When monoclinic Ga$_{3}$In$_{3}$N$_{4}$As$_{2}$ in Cm is calculated with PET-OMat-S (machine-learned potential), the volume is 17.5 A^3/atom. We ran SevenNet-0 (machine-learned potential) on tetragonal Pt$_{6}$NiSi in P4/mmm and found that its enthalpy of formation is -0.21 eV per atom. When a free-standing 2D crystal of ZrS$_{2}$ (+1.2% uniaxial strain in its plane, at right angles to a shortest lattice vector) is calculated with GFN1-xTB (tight binding), the calculated direct gap E$_{g}$,dir is 1.100 eV. When tetragonal NiRuSi$_{2}$ in P4/mmm (at 1.5 GPa) is calculated with DFT-r2SCAN, the volume is 11.6 A^3/atom. We ran rVV10 on trigonal MgGe$_{2}$WO$_{5}$ in P3m1 (remark: doubtful) and found that its electronic DOS in a window of about ±0.2 eV centered on the Fermi energy is 0.331 states/eV per atom. When cubic Mg$_{2}$Sr in Fd$\bar{3}$m is calculated with DFT-PBE, the density is 2.403 g/cm3, the ⟨d$_{NN}$⟩ is 3.402 angstrom, the length of lattice vector a is 9.098 angstrom and the smallest separation between any magnesium atom and another atom is 3.217 angstrom. When monoclinic AlBNSb in Cm (-0.75% uniaxial strain along [010]) is calculated with LAK, the electronic DOS in a window of about ±0.2 eV centered on the Fermi energy is 0.210 states/eV per atom. We ran DFT-PBE on C in Fd-3m (-0.5% biaxial strain in the (001) plane) and found that its directional harmonic mean hole mass ⟨1/m$_{h}$*⟩⁻¹ is 0.345 m_e, its strain energy per atom is 1.104 meV per atom and its mean in-plane stress (negative in compression) is -5.840 GPa. As measured, unstrained C (diamond, Fd-3m) has a hole mass of 0.75 m_e (300 K, density-of-states). We ran SevenNet-l3i5 (machine-learned potential) on orthorhombic MgSrH$_{4}$ in Cmc2$_{1}$ and found that its volume is 12.6 A^3/atom. We ran HSEsol on a free-standing 2D crystal of NaSbSeTe (-1.2% uniaxial strain along a shortest lattice vector) and found that its ionization potential is 4.72 eV. We ran DFT-PBE on Mg2PdZn in P4/mmm (-1% uniaxial strain along [110]) and found that its electronic DOS in a window of about ±0.2 eV centered on the Fermi energy is 0.300 states/eV per atom, its strain energy per atom is 0.506 meV per atom and its tension-positive uniaxial stress is -1.188 GPa. We ran LAK on tetragonal Pb$_{2}$OS in P$\bar{4}$m2 and found that its CBM effective mass is 0.17 m_e. We ran PBE+U on orthorhombic VCoAg$_{2}$F$_{7}$ in Imma and found that its largest single-site spin moment (m$_{max}$) is 2.790 μB. We ran MACE-MPA-0 (machine-learned potential) on tetragonal Ru$_{2}$PbCaO$_{6}$ in P4/mmm (remark: without LO-TO splitting) and found that its highest-frequency Γ mode without LO–TO splitting is 681 cm-1. We ran PET-MAD-S 1.6 (machine-learned potential) on hexagonal PdSe$_{2}$ in P6$_{3}$/mmc (at 3 GPa) and found that its volume is 20.6 A^3/atom. Experiment gives PdSe2 (Pbca) at ambient pressure a volume of 21.20 Å³/atom (diffraction). We ran DFT-PBE on monoclinic NiI$_{2}$ in C2/m (-2.4% uniaxial strain along [100]) and found that its net spin moment is 0.00 μ_B/atom. When monoclinic Al$_{3}$Ga$_{4}$As$_{7}$ in Cm (Cm order with 52% unlike pairs) is calculated with MACE-MPA-0 (machine-learned potential), the relative energy vs. the Cm ordering with 48% heteroatomic pairs is -0.237 meV per atom. We ran r2SCAN+D3(BJ) on InSbSe3 in R3m (+1.5% biaxial strain in the (0001) plane) and found that its (0001) out-of-plane strain is -1.567 %. We ran PBE+D3(BJ) on trigonal HfSSe in P$\bar{3}$m1 and found that its polycrystalline shear modulus in the Voigt-Reuss-Hill approximation is 26.84 GPa, its modulus of elasticity (Hill average) is 64.83 GPa, its second-order elastic constant C$_{11}$ is 126.9 GPa, its second-order elastic constant C$_{12}$ is 22.67 GPa and its second-order elastic constant C$_{13}$ is 8.80 GPa. We ran DFT (LDA) on trigonal PbGe$_{2}$SeTe$_{2}$ in P3m1 and found that its CBM effective mass is 0.20 m_e. When hexagonal ScAgO$_{2}$ in P6$_{3}$/mmc is calculated with DFT-PBEsol, the density is 5.651 g/cm3, the ⟨d$_{NN}$⟩ is 2.064 angstrom, the length of lattice vector a is 3.196 angstrom, the c lattice constant is 12.28 angstrom and the mean bond length between the Sc site and its 6 nearest neighbours is 2.108 angstrom. We ran DFT-PBE on cubic Co in Fm$\bar{3}$m and found that its electronic DOS in a window of about ±0.2 eV centered on the Fermi energy is 1.160 states/eV per atom, its mean Fermi speed is 3.791 10⁵ m/s, its spin polarization around the Fermi energy is -73.94 %, its polycrystalline shear modulus in the Voigt-Reuss-Hill approximation is 103.0 GPa, its modulus of elasticity (Hill average) is 268.2 GPa and its second-order elastic constant C$_{11}$ is 299.5 GPa. In experiments on Co (Fm-3m), the Young's modulus is 199.7 GPa (β (fcc), 298 K) and the C11 is 225 GPa (298 K). In experiments on Co (P63/mmc), the shear modulus is 75 GPa. We ran DFT-PBE on orthorhombic Sn$_{2}$Cd$_{2}$S$_{3}$Te in Pmmm (at 4 GPa) and found that its length of lattice vector a is 4.005 angstrom, its unit cell dimension b is 5.811 angstrom, its c lattice constant is 8.007 angstrom, its density is 6.113 g/cm3, its ⟨d$_{NN}$⟩ is 2.795 angstrom and its min. Te–1NN distance is 2.906 angstrom. When Hf2ZrCN2 in C2/m (C2/m order) is calculated with DFT-PBE, the electronic DOS in a window of about ±0.4 eV centered on the Fermi energy is 0.260 states/eV per atom and the energy relative to the ordered C2 structure is -0.894 meV per atom. When wurtzite GaN in P63mc (+1% uniaxial strain along [11-20]) is calculated with Stillinger-Weber (force field), the volume is 11.5 A^3/atom. In experiments on unstrained GaN (P63mc), the volume is 11.52 Å³/atom (diffraction). When Ca2In2O5 in Ima2 is calculated with DFT-r2SCAN (remark: doubtful: it includes the strain energy of another functional's geometry), the enthalpy of formation is -2.37 eV per atom. When simple cubic Sb (at 4.5 GPa) is calculated with rSCAN, the electronic DOS in a window of about ±0.2 eV centered on the Fermi energy is 0.442 states/eV per atom and the mean Fermi speed is 16.48 10⁵ m/s. We ran DFT-r2SCAN on rhombohedral HgCdSTe in R3m (at 1.5 GPa) (remark: without LO-TO splitting) and found that its highest-frequency Γ mode without LO–TO splitting is 265 cm-1. When orthorhombic AlGa$_{3}$P$_{3}$Sb in Pmm2 (on the lattice of Ga3AlAs3Sb) is calculated with DFT-PBEsol, the directional harmonic mean hole mass ⟨1/m$_{h}$*⟩⁻¹ is 0.112 m_e. When monoclinic In$_{3}$As$_{2}$Sb in Cm is calculated with MACE-MPA-0 (machine-learned potential), the relative energy vs. the Cm ordering with 44% heteroatomic pairs is 2.147 meV per atom. We ran DFT-PBEsol on monoclinic Mo$_{2}$VSc in P2/m (+3% biaxial strain in the (010) plane, other dimensions held) and found that its ⟨d$_{NN}$⟩ is 2.665 angstrom, its min. V–1NN distance is 2.630 angstrom and its maximum first-shell bond length around vanadium is 3.281 angstrom. When rhombohedral TiSi$_{6}$C$_{7}$ in R3m (+0.75% uniaxial strain along [0001]) is calculated with PET-OMat-S (machine-learned potential), the strain energy per atom is 0.843 meV per atom and the tension-positive uniaxial stress is 3.274 GPa.